Computed values

[HSE06] SnCo₂Mn [Fm3̄m] (remark: doubtful): E_form = -0.20 eV/atom; vs expt.: formation enthalpy -62.5 kJ/mol (give or take 0.029, at 298 K, by direct synthesis calorimetry)
[PBEsol] hexagonal La2O3 [P-3m1], -1.5% uniaxial strain along [1-100] (remark: without LO-TO splitting): highest-frequency Γ mode without LO–TO splitting = 439 1/cm; vs expt.: unstrained La2O3 (P-3m1): highest zone-centre phonon 408 cm⁻¹ (single crystal, Raman spectroscopy)